According to r2SCAN+rVV10, ReB4 (space group P63/mmc) has an elastic constant C33 of 1067 GPa, an elastic constant C44 of 193 GPa and an elastic constant C66 of 240 GPa. At the MS2 level, infinite-layer LaNiO2 shows an elastic constant C33 of 244 GPa, an elastic constant C44 of 50.4 GPa and an elastic constant C66 of 90.5 GPa. At the HSEsol level, huntite-type GdFe3(BO3)4 shows an elastic constant C33 of 224 GPa, an elastic constant C44 of 52.2 GPa and an elastic constant C66 of 75.7 GPa. According to MS2, Nb4AlC3 MAX phase has an elastic constant C33 of 362 GPa, an elastic constant C44 of 172 GPa and an elastic constant C66 of 158 GPa. According to HSEsol, AlSb has an elastic constant C33 of 89.6 GPa, an elastic constant C44 of 42.0 GPa and an elastic constant C66 of 42.0 GPa. Measurements on it find a C44 of 41.5 GPa (300 K). According to rVV10, CeRu4Sb12 (space group Im-3) has an elastic constant C33 of 180 GPa, an elastic constant C44 of 42.3 GPa and an elastic constant C66 of 42.3 GPa. According to BLYP, CeB6 (space group Pm-3m) has an elastic constant C33 of 451 GPa, an elastic constant C44 of 76.8 GPa and an elastic constant C66 of 76.8 GPa. When it is measured, the C44 is 81 GPa (single crystal, 200 K, ultrasonic). According to AM05, La3S4 (space group I-43d, cubic) has an elastic constant C33 of 130 GPa, an elastic constant C44 of 35.0 GPa and an elastic constant C66 of 35.0 GPa. At the BLYP level, YAP (YAlO3) shows an elastic constant C33 of 343 GPa, an elastic constant C44 of 126 GPa and an elastic constant C66 of 149 GPa. At the r²SCAN level, orthorhombic OsB2 (space group Pmmn) shows an elastic constant C33 of 790 GPa, an elastic constant C44 of 190 GPa and an elastic constant C66 of 206 GPa. At the rVV10 level, rhombohedral LaAlO3 (space group R-3c) shows an elastic constant C33 of 365 GPa, an elastic constant C44 of 109 GPa and an elastic constant C66 of 94.6 GPa. Measurements on it find a C33 of 411 GPa (Brillouin scattering and ultrasound), a C44 of 121 GPa (Brillouin scattering and ultrasound) and a C66 of 93 GPa (Brillouin scattering and ultrasound). At the vdW-DF-cx level, HfB2O5 (space group P2_1/c, monoclinic) shows an elastic constant C33 of 443 GPa, an elastic constant C44 of 152 GPa and an elastic constant C66 of 134 GPa. At the revPBE+D3 level, LiI (space group Fm-3m, cubic) shows an elastic constant C33 of 53.7 GPa, an elastic constant C44 of 18.4 GPa and an elastic constant C66 of 18.4 GPa. In experiments on it, the C44 is 13.5 GPa (rock salt, single crystal). According to r²SCAN, CsCl-type TmCd has an elastic constant C33 of 89.3 GPa, an elastic constant C44 of 52.1 GPa and an elastic constant C66 of 52.1 GPa. At the r2SCANh level, Al shows an elastic constant C33 of 153 GPa, an elastic constant C44 of 46.9 GPa and an elastic constant C66 of 46.9 GPa. When Al (Fm-3m) is measured, the C44 is 28 GPa (fcc). According to HSE06+D3, chalcopyrite ZnSiP2 (space group I-42d, tetragonal) has an elastic constant C33 of 153 GPa, an elastic constant C44 of 77.7 GPa and an elastic constant C66 of 75.5 GPa.